Calculated properties

M08-HX gives Te on the Cu site (site 1 of 2) in copper thiophosphate (Cu<sub>3</sub>PS<sub>4</sub>) in Pmn2<sub>1</sub> (1/12 substitution) a calculated widest gap near the Fermi level of 3.604 eV, a calculated gap between filled and empty levels of 3.604 eV, a net spin moment of the cell of 1 μB and a largest spin moment on one atom of 0.566 μB.
PBEsol+DMFT predicts that RuPbO<sub>3</sub> in P6<sub>3</sub>mc has a largest lasting moment of a d shell in the paramagnet of 0.844 μB, a largest instantaneous moment of a d shell of 1.706 μB and a mass enhancement of the quasiparticles of 1.971.
PBEsol gives copper metavanadate (CuV<sub>2</sub>O<sub>6</sub>) in P-1 a lattice constant a of 3.589 Å, a lattice constant b of 4.956 Å, a lattice constant c of 6.727 Å, a density of 3.829 g/cm³, a mean distance to the nearest neighbour of 1.735 Å and a mean distance from V to its 5 nearest neighbours of 1.816 Å. Measurements on CuV2O6 (P-1) find a = 9.168, b = 3.543, c = 6.478 Å (triclinic, crystal structure determination, on the paper's own axes).
HSE12 gives KSn2I5 in Fmmm a calculated widest gap near the Fermi level of 2.317 eV and a calculated gap between filled and empty levels of 2.317 eV.
PBEsol predicts that the neutral Mo vacancy (site 2 of 2) in Mo<sub>4</sub>Hf<sub>2</sub>CN<sub>5</sub> in C2 (36 atoms per supercell) has a density of states within about 0.4 eV of the Fermi level of 0.341 states/eV per atom.
optB88-vdW predicts that a neutral H interstitial in RbHS in Cmcm (24-atom cell) has a net spin moment of the cell of 1 μB and a largest spin moment on one atom of 0.681 μB.
PBEsol predicts that VRu2Zn in Immm has a density of states within about 0.4 eV of the Fermi level of 0.820 states/eV per atom, a shear modulus (Hill average) of 89.09 GPa, a Young's modulus (Hill average) of 239.3 GPa, a Poisson's ratio (Hill average) of 0.343, a longitudinal speed of sound in a polycrystal of 6.070 km/s and a transverse speed of sound in a polycrystal of 2.967 km/s.
HSE06 gives Ca on the In site in φ-In<sub>2</sub>Ag in I4/mcm (1/16 substitution) a substitution energy of -1.08 eV.
r2SCAN predicts that Y substituting for Sr in Sr2SnO4 in P42/ncm (1 in 8) has a substitution energy of 0.30 eV.
HSE06 gives an AlAg<sub>2</sub>BSe<sub>4</sub>(100) slab in I-4 (8.6-Å-thick slab) a calculated band gap of 1.80 eV.
PET-MAD-S 1.6 (machine-learned potential) predicts that Rb on the Ba site in Ga<sub>2</sub>Ni<sub>3</sub>Ba in P-1 (1/4 substitution) has a substitution energy of 1.64 eV.
SOGGA gives Si on the B site in HZn<sub>2</sub>BO<sub>4</sub> in P2<sub>1</sub> (x_Si = 25%) a net spin moment of the cell of 1 μB and a largest spin moment on one atom of 0.207 μB.
AM05 gives the neutral Ni vacancy in Al<sub>3</sub>AgNi in R3m (35 atoms per supercell) a density of states within about 0.4 eV of the Fermi level of 0.500 states/eV per atom.
HSE06 gives a Ga<sub>6</sub>PAs<sub>5</sub>(100) slab in C2 (11.9-Å-thick slab) a calculated band gap of 1.56 eV.
MACE-MPA-0 (machine-learned potential) gives a LuRbO<sub>2</sub>(11-20) slab in P6<sub>3</sub>/mmc (8.5-Å-thick slab) a surface energy of 0.88 J/m².
PBEsol gives Mo substituting for Si in C54 TiSi2 in Fddd (1 in 24) a substitution energy of 1.88 eV.
r2SCAN gives Bi on the Nb site in A15 AuNb<sub>3</sub> (1/24 substitution) a density of states within about 0.4 eV of the Fermi level of 1.023 states/eV per atom.
HSE06 gives the (0001) surface of MgAg3 in P63/mmc (9.5 Å film) (remark: doubtful) a density of states within about 0.2 eV of the Fermi level of 0.288 states/eV per atom.
r2SCAN predicts that a neutral Ge vacancy (site 4 of 4) in Sn3Ge4Si5 in P1 (24-atom cell) has a mean outward shift of the defect site's first shell of neighbours of -0.591 Å and a largest shift of a host atom of 2.155 Å.
PBEsol gives Sb substituting for Cu in Mg4CuO5 in I4/mmm (1 in 5) a density of states within about 0.4 eV of the Fermi level of 0.107 states/eV per atom, a spin polarisation near the Fermi level of -28.91 %, a net spin moment of the cell of 0.938 μB and a largest spin moment on one atom of 0.172 μB.
r2SCAN gives a neutral O interstitial in SrMgInAl2 in Imm2 (25-atom cell) a density of states within about 0.4 eV of the Fermi level of 0.262 states/eV per atom.
BEEF-vdW gives a (010)-oriented slab of Zn<sub>2</sub>AuCa (thickness ≈ 10 Å, indices referred to the ordered cell, Sr substituted for the outermost Ca) a density of states within about 0.2 eV of the Fermi level of 0.619 states/eV per atom.
PBEsol gives InIr<sub>2</sub>Ti in P4/mmm a calculated band gap of 0.00 eV.
HSE06 gives silver selenite (Ag<sub>2</sub>SeO<sub>3</sub>) in P2<sub>1</sub>/c (remark: doubtful: it relaxed to a cell whose proportions differ from the given one's by over 8%) a calculated widest gap near the Fermi level of 3.429 eV and a calculated gap between filled and empty levels of 3.429 eV. When it is measured, the band gap is 3.72 eV (powder, diffuse reflectance).
HSE06 predicts that a Ni<sub>2</sub>Co<sub>5</sub>Fe(100) slab in I4/mmm (8.7-Å-thick slab) has a calculated band gap of 0.00 eV.
r2SCAN predicts that Y3Ni2AuIn3 in P31m has a density of states within about 0.4 eV of the Fermi level of 0.601 states/eV per atom.
BEEF-vdW predicts that Pb substituting for In (site 4 of 4) in In7As5Sb2 in I-4m2 (1 in 14) has a substitution energy of 0.94 eV.
r2SCAN gives a (001)-oriented slab of Ti<sub>4</sub>CSb<sub>2</sub> (thickness ≈ 14 Å, indices referred to the ordered cell, Sc substituted for the outermost Ti) a density of states within about 0.2 eV of the Fermi level of 0.677 states/eV per atom.
r2SCAN predicts that the neutral Zn vacancy (site 4 of 6) in Zn<sub>3</sub>CdS<sub>3</sub>Te in P3m1 (48-atom cell, μ<sub>i</sub> = μ<sub>i</sub>(pure element)) has a formation energy of 3.39 eV.
HSE06 predicts that Ga<sub>2</sub>AlInSbAs<sub>3</sub> in Pmm2 has an energy of mixing from InAl3SbAs3 and InGa3SbAs3 in the Pmm2 structure of 8.922 meV/atom.
vdW-DF2 predicts that In on the Al site in Al<sub>4</sub>Ni<sub>3</sub>Pt in I4/mmm (1/16 substitution) (remark: doubtful: it includes the strain energy of another functional's geometry) has a substitution energy of 2.00 eV.
LDA gives the neutral Se vacancy in Sc<sub>4</sub>As<sub>3</sub>Se in Cmmm (32-atom cell, μ<sub>i</sub> = μ<sub>i</sub>(pure element)) (remark: doubtful: it includes the strain energy of another functional's geometry) a formation energy of 4.47 eV.